Q: What does vdW-DF2 give for ZnB12O14(OH)10 (space group P21/c)?
A: The calculated direct band gap is 5.48 eV.

Q: What does r²SCANh give for MnP-type CoP?
A: The magnetic moment per atom is 0.15 μB/atom.

Task: estimate the r²SCAN+D4 result for BaY2ZnO5 (space group Pnma).
Answer: unit cell dimension a 12.299 Å, lattice parameter b 5.697 Å and unit cell dimension c 7.053 Å
When it is measured, a = 12.337, b = 5.709, c = 7.07 Å (powder X-ray Rietveld refinement, on the paper's own axes).

Q: What does optB86b-vdW give for rock-salt CaO (space group Fm-3m)?
A: The longitudinal sound speed is 8.06 km s⁻¹, the transverse sound speed c_T is 4.86 km s⁻¹ and the Debye temperature is 668 K.
Measurements on CaO (Fm-3m) find a longitudinal speed of sound of 8.12 km/s (rock salt, polycrystal), a transverse speed of sound of 4.739 km/s (rock salt, 273 K, Hill average of single-crystal constants, ultrasonic pulse) and a Debye temperature of 654 K (lime, polycrystal, 298 K, from elastic constants, 98% dense).